| Crystal | Space group | System | Theory | Volume per atom [Å^3/atom] | expt. |
|---|---|---|---|---|---|
| Nb₂Hf₂CN₃ | Pmmm, no. 47 | - | PET-OMAD-S (machine-learned potential) | 11.1 | - |
| ordered MgLaAgSi₀.₅Ge₁.₅ | C2, no. 5 | - | r2SCAN+SOC | 21.2 | - |
| AgYSi | P6̄m2, no. 187 | - | DFT-r2SCAN | 20.6 | - |
| L21 AlCo₂Mn | - | under biaxial strain of -1.2% in the (111) plane | r2SCAN+rVV10 | 11.0 | - |
| Al₆PAs₅ | C222, no. 21 | under biaxial strain of -1.5% in the (001) plane | DFT-r2SCAN | 22.1 | - |
| ZnCoRuTa | F4̄3m, no. 216 | - | DFT-PBEsol | 13.4 | - |
| chalcopyrite BeGeP₂ | - | - | PET-OMAD-S (machine-learned potential) | 17.3 | - |
| K4Li4SeSTe2 | I4mm | - | BLYP+D3(BJ) | 24.2 | - |
| half-Heusler IrTiSb | - | - | DFT (LDA) | 18.5 | - |
| KRbSe | P4/nmm, no. 129 | - | AM05 | 37.6 | - |
| Pt8AgAu | P2/m | - | BEEF-vdW | 16.4 | - |
| IrNi | R-3m | - | DFT-PBEsol | 12.4 | - |
| tetrataenite (FeNi) | - | uniaxial strain ε = -1.5% along [100] | TPSS | 10.9 | unstrained FeNi (P4/mmm): volume 11.49 Å³/atom (diffraction) |
| SnZnRhRu | F4̄3m, no. 216 | - | DFT-r2SCAN | 14.9 | - |
| ordered Hg₀.₂₅Cd₀.₇₅S₀.₅Se₀.₅ | R3m, no. 160 | - | DFT-PBEsol | 26.5 | - |
| LiTa₂ | P2₁/m, no. 11 | at 15 GPa | DFT-HSE06 | 15.4 | - |
| In₅NAs₄ | Imm2, no. 44 | - | DFT-r2SCAN | 25.4 | - |
| V₃Hf | Fm3̄m, no. 225 | - | PET-MAD-S 1.6 (machine-learned potential) | 15.4 | - |
| WC-type NbN | P6̄m2, no. 187 | - | r2SCAN+rVV10 | 11.0 | volume 10.44 Å³/atom (diffraction) |
| rock-salt PbSe | Fm-3m | -1.2% biaxial strain in the (110) plane | DFT-PBEsol | 28.0 | unstrained PbSe (Fm-3m): volume 28.67 Å³/atom (298 K, diffraction) |
| KNO3 | R32 | - | SevenNet-0 (machine-learned potential) | 18.2 | KNO3 (R3m): volume 15.53 Å³/atom (298 K, diffraction) |
| Nb2Cr3Mo | R-3m | +1% biaxial strain in the (0001) plane | DFT-HSE06 | 14.5 | - |
| Be₂C₃ | Pnnm, no. 58 | uniaxial strain ε = +3.6% along [010] | PET-OMAD-S (machine-learned potential) | 8.1 | - |
| zincblende LiF | F4̄3m, no. 216 | - | SCAN+rVV10 | 9.6 | LiF (Fm-3m): volume 8.17 Å³/atom (diffraction) |
| Mo2InSn3 | Fmm2 | - | HSEsol | 20.1 | - |
| TaNbRh4Al6 | I4/mmm | - | PET-OMat-S (machine-learned potential) | 14.6 | - |
| ordered LiSn₀.₅Ge₀.₅S₂ | I4̄2m, no. 121 | - | OFR2 | 19.7 | - |
| WNbC2 | Pmm2 | - | MS-PBEl | 10.9 | - |
| MgCa₃Se₄ | P4̄3m, no. 215 | - | DFT-PBEsol | 32.2 | - |
| ZnCoZr | Cmcm, no. 63 | uniaxial strain ε = +0.8% along [001] | HISS | 15.1 | - |
| AlAgTe₂ | Pmn2₁, no. 31 | under biaxial strain of +0.8% in the (100) plane | DFT (LDA) | 29.6 | unstrained AlAgTe2 (I-42d): volume 29.31 Å³/atom (diffraction) |
| Ge₅C₃ | Cm, no. 8 | - | DFT (LDA) | 13.8 | - |